DFT results

Compound & Space group & measured & Functional & Formation energy [eV/atom] \\
\hline
Fe3Co4Al & P4/mmm & - & r²SCAN & -0.31 \\
PmZn$_{2}$Al$_{2}$ & I4/mmm & - & r²SCAN & -0.50 \\
HfTaB$_{2}$ & Amm2 & - & r²SCAN+rVV10 & -0.85 \\
Ba$_{3}$CuZn$_{3}$ & C2/m & - & r²SCAN+rVV10 & -0.12 \\
In$_{3}$AsTe$_{3}$ & Cm & - & r²SCAN+rVV10 & -0.39 \\
Y$_{5}$Sb$_{3}$ & P6$_{3}$/mcm & formation enthalpy = -888.4 kJ/mol (powder, high-temperature direct synthesis calorimetry) & r²SCAN+rVV10 & -1.12 \\
Cr3Si-type Ti$_{3}$Pt & - & - & r²SCAN & -0.69 \\
LiCaSb & Pnma & - & r²SCAN & -1.11 \\